## L10 PtFe, ε_biax = -0.8% in the (001) plane
WC results
volume: 13 Å³/atom
expt.: unstrained PtFe (P4/mmm): volume = 13.70 Å³/atom (diffraction)

## In4P3As (Cm), +0.5% biaxial strain in the (001) plane
rSCAN results
average electron effective mass: 0.06 m_e

## Sn5CuO6 (Cm)
MACE-MPA-0 (machine-learned potential) results
remark: without LO-TO splitting
highest Γ-point phonon frequency: 451 cm-1

## Al3Ga3AsSb5 (P3m1)
PET-OMAD-S (machine-learned potential) results
C44: 24.81 GPa
Poisson's ratio (Hill): 0.270
Vickers hardness H_V from an empirical formula: 4.202 GPa
polycrystalline P-wave velocity: 4.271 km/s
transverse sound velocity v_t of the polycrystalline aggregate: 2.399 km/s
elastic Debye temperature θ_D: 262.1 K

## W2CaPbS6 (P4/mmm)
PBEsol results
formation energy per atom: -0.5 eV atom⁻¹

## VInN2Cl2 (Cm)
PBE+D3(BJ) results
volume: 19 Å³/atom

## alpha-MoNa2O4, ε_biax = +2% in the (001) plane
BLYP results
calculated direct gap E_g,dir: 4.005 eV
expt.: unstrained MoNa2O4 (Fd-3m): optical gap = 4.57 eV (absorption edge from [F(R)hv]^2 plot, UV-Vis diffuse reflectance)

## InB2P3 (P-6m2)
PBE+D3(BJ) results
D(E) averaged from about 0.4 eV below to about 0.4 eV above E_F: 0.294 states/eV per atom